| compound | space group | experimental value | theory | volume [Å³/atom] |
|---|---|---|---|---|
| Sc3Ag4 | No. 139 | - | DFT-r2SCAN | 19.5 |
| Ag7Nb(SO4)6 | R-3 | - | DFT-r2SCAN | 13.7 |
| LaMg2Co9 | No. 166 | - | DFT-r2SCAN | 13.9 |
| CsFeRuAs2 | No. 119 | - | DFT-r2SCAN | 23.4 |
| LaMgPdAg | No. 160 | - | DFT-r2SCAN | 23.0 |
| ScMgNb | P4/nmm | - | DFT-r2SCAN | 21.7 |
| V3Fe8Al | No. 156 | - | DFT-r2SCAN | 12.7 |
| Hg2Tl7 | No. 164 | - | DFT-r2SCAN | 29.4 |
| CaPt3As | P4/nmm | - | DFT-r2SCAN | 18.5 |
| Ni(NH3)2Br2 | C2/m | - | r²SCAN+U+rVV10 | 11.7 |
| BaMg3Zn2 | No. 12 | - | DFT-r2SCAN | 25.7 |
| Sc3MgGa2 | P-3m1 | - | DFT-r2SCAN | 19.7 |
| MoMnSi | P-62m | - | DFT-r2SCAN | 13.5 |
| bastnäsite (Ce(CO3)F) | - | volume 11.90 Å³/atom (diffraction) | r²SCAN+U | 11.9 |
| Zr5GaSb3 | P63/mcm | - | DFT-r2SCAN | 21.1 |
| BaTeO3 | No. 14 | BaTeO3 (P21/m): volume 18.76 Å³/atom (diffraction) | r²SCAN+rVV10 | 17.8 |
| Fe2MnGa | I4/mmm | - | DFT-r2SCAN | 12.8 |
| Zr6PdP2 | No. 189 | - | DFT-r2SCAN | 19.3 |
| Hf2RhAu3 | No. 99 | - | DFT-r2SCAN | 17.8 |
| Sc2GeAs | R-3m | - | DFT-r2SCAN | 20.7 |
| TlPuO4 | No. 14 | - | r²SCAN+U | 16.8 |
| CsBa2Ti2F11 | I-4m2 | - | r²SCAN+U | 17.9 |
| La2ZrPt3Si4 | P-4m2 | - | DFT-r2SCAN | 19.3 |
| La8N5 | C2/m | - | DFT-r2SCAN | 23.0 |
| C2H5N4O3PZn | No. 15 | volume 11.26 Å³/atom (298 K, diffraction) | r²SCAN+rVV10 | 10.6 |
| Mg8PtIn2 | No. 71 | - | DFT-r2SCAN | 21.2 |
| LaAcI4 | No. 10 | - | r²SCAN+rVV10 | 41.5 |
| Ca2Y3NpN6 | No. 12 | - | DFT-r2SCAN | 14.7 |
| LaRhGa | No. 129 | - | DFT-r2SCAN | 22.5 |
| Cs4CeAc3Se8 | No. 166 | - | r²SCAN+rVV10 | 37.4 |
| ordered Ba0.25Sr0.75Mg2 | No. 156 | - | DFT-r2SCAN | 32.1 |
| CsPa2F11 | No. 72 | - | DFT-r2SCAN | 23.5 |